According to r2SCAN meta-GGA, RbBa₃S₄ in Pm3̄m has an energy of formation of -1.92 eV per atom. According to r2SCAN+rVV10, Cd₂SbI in I4̄2d has an energy of formation of -0.27 eV per atom. According to r2SCAN meta-GGA, TlPb₃ in Pm3̄m has an energy of formation of 0.00 eV per atom. According to r2SCAN+rVV10, Pb₂SnF₆ in Pmc2₁ has an energy of formation of -2.52 eV per atom. At the r2SCAN meta-GGA level, ZrRh₂P₂ in P3̄m1 shows an energy of formation of -1.14 eV per atom. At the r2SCAN meta-GGA level, TaIr2Zn in I4/mmm shows an energy of formation of -0.64 eV per atom. At the r2SCAN meta-GGA level, Ba₅In₃Ga₂Bi in P6̄m2 shows an energy of formation of -0.69 eV per atom. At the r2SCAN+rVV10 level, LiInCl4 in P2/c shows an energy of formation of -1.66 eV per atom. At the r2SCAN+rVV10 level, AlS in P3̄m1 shows an energy of formation of -1.00 eV per atom. According to r2SCAN+rVV10, K4S3Cl2 in Pnma has an energy of formation of -1.53 eV per atom. According to r2SCAN meta-GGA, NaTaO₂F₂ in Pnc2 has an energy of formation of -3.18 eV per atom. At the DFT (PBE) level, LiYPd2 in Fm-3m shows an energy of formation of -0.68 eV per atom. According to r2SCAN+rVV10, TlCa₂AsTe₄ in Cmmm has an energy of formation of -1.00 eV per atom. At the r2SCAN meta-GGA level, BiZnO₃ in R3̄ (non-spin-polarized) shows an energy of formation of -1.25 eV per atom. At the r2SCAN meta-GGA level, cubic perovskite BaPaO₃ shows an energy of formation of -3.45 eV per atom. According to r2SCAN+rVV10, Ca3PbSe in Pm-3m has an energy of formation of -1.10 eV per atom. At the r2SCAN meta-GGA level, Mg₂Ag₂Al in I4mm shows an energy of formation of -0.12 eV per atom. According to r2SCAN meta-GGA, Li₂BAsO₄ in P2₁ has an energy of formation of -2.09 eV per atom. At the r2SCAN meta-GGA level, MgPtIr₂O₆ in Cmmm shows an energy of formation of -1.18 eV per atom. According to r2SCAN+rVV10, HgZnGeTe₄ in I4̄ has an energy of formation of -0.20 eV per atom. According to r2SCAN meta-GGA, LiZn₂InO₄ in Pc has an energy of formation of -1.76 eV per atom. According to r2SCAN meta-GGA, ScRh₃H₂ in R3̄m has an energy of formation of -0.48 eV per atom. According to r2SCAN meta-GGA, Na4Zr2Si3O12 in R-3c has an energy of formation of -2.98 eV per atom. In the lab, Na4Zr2Si3O12 (R-3c) shows a formation enthalpy of -1519.3 kcal/mol (298 K). At the r2SCAN meta-GGA level, WO₃ in I4₁md shows an energy of formation of -2.28 eV per atom. In experiments on WO3 (P21/c), the formation enthalpy is -842.9 kJ/mol.